Simulation summary

## NbW4S8Se2 (space group Cm), sheet, 2 layers
rVV10 results
work function: 5.7 eV

## Heusler Ni2CuSb, (110)-oriented surface, 10.4-Å-thick slab
r2SCAN+rVV10 results
work function: 4.7 eV

## SrAu2Al2, (100)-cut slab, film thickness ~9 Å, plane indexed on the ordered lattice, Ga replacing the outermost Al atoms
HSE results
work function: 3.7 eV

## Ta5Ni8 (space group R-3m), (10-11)-oriented surface, 4.1-Å-thick slab
r²SCAN results
work function: 4.6 eV

## TiCo2Al2 (space group R3m), (11-20)-oriented surface, 4.1-Å-thick slab
r²SCAN results
remark: doubtful
work function: 4.0 eV

## V4AlC2P (space group P-6m2), (11-20)-oriented surface, 7.4-Å-thick slab
DFT-LDA results
work function: 4.4 eV

## Ni3Ge2 (space group R-3m), (0001)-oriented surface, 12.2-Å-thick slab
HSE results
work function: 4.7 eV

## PtCu6 (space group R-3m), (10-11) surface, 10.4 Å film
r2SCAN+D3(BJ) results
work function: 4.4 eV

## monoclinic 1T'-tungsten telluride, 2D sheet, 4-layer
r2SCAN+rVV10 results
work function: 4.7 eV
expt.: WTe2 (Pmn21): work function 4.9 eV ((001) face, laser ARPES)

## dicobalt germanide (Co2Ge) (space group P4/nmm), (001)-oriented surface, 17.5-Å-thick slab
r2SCAN+rVV10 results
work function: 4.6 eV

## Pt3AgGa2 (space group P4/mmm), (110) surface, 4.0 Å film
GGA-PBEsol results
work function: 4.8 eV

## Nb2VC2 (space group C2/m), (001)-oriented surface, 16.5-Å-thick slab
r2SCAN+D3(BJ)-ATM+SOC results
work function: 3.2 eV

## NbPtCu, (11-20)-cut slab, around 9 Å in thickness
GGA-PBEsol results
work function: 4.8 eV

## RuFe2Al3 (space group P4/mmm), (110)-oriented surface, 6.2-Å-thick slab
HSE results
remark: doubtful
work function: 4.6 eV

## Au3Ag3Al2 (space group P-62m), (10-10)-oriented surface, 18.8-Å-thick slab
HSE results
work function: 4.6 eV

## Ti2MoMn3, (110)-cut slab, t ≈ 8 Å, outermost Mn atoms replaced with Co
GGA-PBEsol results
work function: 4.5 eV

## platinum ditelluride (PtTe2) (space group P63mc), 2D sheet, 4-layer
r2SCAN+D3(BJ) results
remark: doubtful
work function: 4.4 eV
expt.: PtTe2 (1T, P-3m1): work function 4.65 eV (single crystal, (001) face, ultraviolet photoelectron spectroscopy)

## YFe2GeP (space group I4mm), (100)-oriented surface, 5.8-Å-thick slab
SOGGA results
remark: doubtful
work function: 4.2 eV

## NiSnBi, (11-20)-cut slab, film thickness ~8 Å, plane indexed on the ordered lattice, Pb replacing the outermost Sn atoms
optPBE-vdW results
work function: 4.3 eV

## MgPdGa (space group Pnma), (010) surface, 4.2 Å film
GGA-PBEsol results
work function: 4.1 eV

## Zr4Cu3 (space group I4/mmm), (101)-oriented surface, 12.7-Å-thick slab
DFT-LDA results
work function: 3.6 eV

## Nb2AgF12, 2D sheet
DFT-LDA results
work function: 8.6 eV

## Pt2NiCu3 (space group C2/m), (100)-oriented surface, 11.7-Å-thick slab
GAM results
work function: 4.7 eV

## Zr3NbN3 (space group Cmcm), (001)-oriented surface, 9.2-Å-thick slab
HSE results
work function: 2.9 eV

## Ge2SeTe, point defect Li_Ge (3-fold site) in a sheet, with 25% lithium
HSE results
remark: doubtful: the k-mesh, or the interpolation on it, may be too coarse
work function: 4.8 eV

## Ti2Co6B (space group Fm-3m), (111)-oriented surface, 12.5-Å-thick slab
r²SCAN results
remark: doubtful
work function: 5.3 eV

## Hf2Co6B, (111)-cut slab, ca. 9 Å thick, in the ordered crystal's own setting
GGA-PBEsol results
work function: 4.9 eV

## V4WIr5 (space group P4/mmm), (110)-oriented surface, 3.9-Å-thick slab
HISS results
work function: 4.8 eV

## Co3PtPd2, (100)-cut slab, film thickness ~11 Å, plane indexed on the ordered lattice, Ir replacing the outermost Pd atoms
GGA-PBEsol results
work function: 5.3 eV

## La2Rh2Zn (space group C2/c), (001)-oriented surface, 3.8-Å-thick slab
optB88-vdW results
work function: 2.2 eV

## Hf2Ge (space group I4/mcm), (101)-oriented surface, 6.1-Å-thick slab
GGA-PBEsol results
work function: 3.5 eV

## lithium ozonide (LiO3) (space group Imm2), (010)-oriented surface, 7.5-Å-thick slab
r²SCAN results
work function: 6.5 eV